Calculated properties

Q: What does DFT-r2SCAN give for hcp Ho (P63/mmc) (remark: 4f moments left out)?
A: The total magnetic moment per atom is 0.6 μ_B/atom.
Experimentally, it has a saturation moment per atom of 10.34 μB (hcp, 0 K).

Task: estimate the HSE06+D3 result for triclinic CuWO4 (P-1).
Answer: modulus of elasticity in shear (isotropic) 62.7 GPa, orientation-averaged Young's modulus 162 GPa, polycrystalline Poisson's ratio ν 0.293, elastic stiffness constant C11 209 GPa, elastic stiffness constant C12 116 GPa and elastic stiffness constant C13 114 GPa

Q: What does BEEF-vdW give for FePS3 (C2/m)?
A: The unit-cell parameter a is 6.032 Å, the b lattice parameter is 10.268 Å, the unit-cell parameter c is 7.080 Å and the lattice angle β is 105.29 deg.
Experiment gives it a = 5.947, b = 10.3, c = 6.722 Å (monoclinic C2/m layered, diffraction, on the paper's own axes).

Task: estimate the G₀W₀@r2SCAN result for cubic Y2O3 (Ia-3) (on the r2SCAN structure).
Answer: computed electronic band gap 6.2 eV
Experiment gives it a band gap of 5.5 eV.

Q: What does revPBE+D3 give for Cs2ZnGe3Se8 (P212121)?
A: The unit-cell parameter a is 7.565 Å, the b lattice parameter is 12.277 Å and the unit-cell parameter c is 17.625 Å.
When it is measured, a = 7.576, b = 12.619, c = 17.654 Å (293 K, diffraction, on the paper's own axes).

Q: What does B3LYP give for K₄GeP₄S₁₂ (C2/c) (remark: it relaxed far from the starting structure)?
A: The computed electronic band gap is 3.7 eV.
When K4GeP4S12 (monoclinic) is measured, the band gap is 3.0 eV (single crystal).

Q: What does HSEsol give for L21 SnMnCo₂?
A: The E_f is -0.2 eV atom⁻¹.
Measurements on it find a formation enthalpy of -62.5 kJ/mol (give or take 0.029, at 298 K, by direct synthesis calorimetry).

Task: estimate the HSEsol result for alpha-KHF2 (I4/mcm).
Answer: highest zone-center phonon frequency with LO-TO splitting 1819 cm^-1

Q: What does vdW-DF3-opt2 give for Nowotny–Juza lithium zinc nitride?
A: The E_f is -0.4 eV atom⁻¹.
Experiment gives it a formation enthalpy of -0.475 eV/atom (powder, high-temperature oxide melt drop solution calorimetry).

Task: estimate the r2SCAN+rVV10 result for A15 V3Ge (Pm-3n).
Answer: volume 13 Å3/atom
Experimentally, it has a volume of 13.61 Å³/atom (diffraction).

Task: estimate the DFT (LDA) result for hexagonal yttrium manganite (P6₃cm).
Answer: unit-cell parameter a 5.973 Å and unit-cell parameter c 11.336 Å
Experiment gives YMnO3 (P63cm) a = 6.13, c = 11.505 Å (hexagonal, 298 K).

Q: What does HSE06+D3 give for ferroelectric strontium bismuth niobate (remark: without LO-TO splitting)?
A: The ω_max(Γ) is 928 cm^-1.

Q: What does r2SCAN+D3 give for TbVO4 (I41/amd) (remark: 4f levels left out)?
A: The computed electronic band gap is 3.4 eV.

Task: estimate the RPA result for dimolybdenum carbide (Pbcn) (with r2SCAN cell and atomic positions).
Answer: E_f -0.1 eV atom⁻¹
Experimentally, it has a formation enthalpy of -52.3 kJ/mol (orthorhombic, 298 K).

Task: estimate the G₀W₀@HSE06 result for GaBa₂Se₄ (P2₁/c) (geometry optimized at the r²SCAN+rVV10 level).
Answer: computed minimum direct band gap 2.71 eV
Experimentally, it has a band gap of 1.63 eV (UV/vis/NIR diffuse reflectance).

Q: What does DFT-HSE06 give for B2 RuSc (Pm3̄m)?
A: The unit-cell parameter a is 3.186 Å.
Measurements on RuSc (Pm-3m) find a = 3.203 Å (CsCl type).

Q: What does revPBE give for double perovskite barium zinc tungstate?
A: The E_f is -2.3 eV atom⁻¹.

Q: What does BLYP give for Heusler SnNbNi₂?
A: The speed of sound for longitudinal waves is 4.55 km/s, the transverse sound velocity is 1.67 km/s and the T_Debye is 212 K.
Experimentally, it has a Debye temperature of 208 K (Heusler).

Q: What does BLYP give for 2H-tin disulfide (remark: it relaxed far from the starting structure)?
A: The εs is 9.
Experimentally, it has a static permittivity of 17.8 (in the basal plane).

Q: What does HSEsol give for antimony(V) oxide (C2/c)?
A: The computed electronic band gap is 2.6 eV.
When Sb2O5 (phase not stated) is measured, the band gap is 3.0 eV (anodic passive film on the metal).

Q: What does DFT-r2SCAN give for MAX-phase V₂GeC?
A: The elastic stiffness constant C33 is 299 GPa and the elastic stiffness constant C66 is 84.2 GPa.

Task: estimate the LAK result for zinc selenite (Pbca).
Answer: unit-cell parameter a 6.281 Å, b lattice parameter 12.107 Å and unit-cell parameter c 7.279 Å
In the lab, ZnSeO3 (Pbca) shows a = 6.225, b = 11.976, c = 7.188 Å (diffraction, on the paper's own axes).

Task: estimate the PBE0 result for omeiite (OsAs₂) (Pnnm) (with r2SCAN cell and atomic positions).
Answer: computed minimum direct band gap 2.26 eV

Task: estimate the DFT-r2SCAN result for CrSc₃O₆ (R3̄) (remark: the highest of several in any direction; with HSE06's ε∞).
Answer: zone-center LO phonon frequency 756 cm^-1